First-principles data

Within PBEsol, Ti2C (Fd-3m) (remark: doubtful: it includes the strain energy of another functional's geometry) is found to have an E_f of -0.71 eV per atom. Within PBE, tetragonal GaAl4AsP4 (I-4) (remark: doubtful: it includes the strain energy of another functional's geometry) is found to have an E_mix (ref. GaAl4As5 and GaAl4P5, both I-4) of 6.027 meV/atom. The (10-10) surface of wurtzite CdTe (P63mc) (16.2 Å film) was studied in HSE06@PBE, where its calculated smallest valence-to-conduction band gap at the same k-point equals 1.702 eV. In experiments on CdTe (P63mc), the band gap is 1.47 eV (film, UV-Vis absorption). Within PBE+D3, a neutral O-site vacancy (next to 1 Ge and 2 Si) in monoclinic GeSiO4 (P2_1/c) (36-atom cell, from the pure elements) (remark: doubtful: it includes the strain energy of another functional's geometry) is found to have a formation energy E_f of 4.92 eV. Within PBE, the L12 AuCu3(111) surface (6.5 Å film) is found to have a vacuum work function of 4.85 eV. trigonal Ba2TiVS6 (P-3m1) was studied in SevenNet-0 (machine-learned potential), where its mean atomic volume equals 23.2 Å³ per atom. Within HSE06, the orthorhombic Si3GeSn2(100) surface (Imm2) (6.2 Å film, hydrogen-capped) is found to have an EA of 3.38 eV. Within PBEsol, tetragonal Hf3ZrO8 (I-42m) is found to have a ρ_calc of 9.541 g/cm^3, an average nearest-neighbour interatomic distance of 2.070 Å, a lattice parameter along the a axis of 5.052 Å, a c lattice constant of 10.29 Å and a mean separation ⟨d⟩ between zirconium and its 4 closest neighbors of 2.062 Å.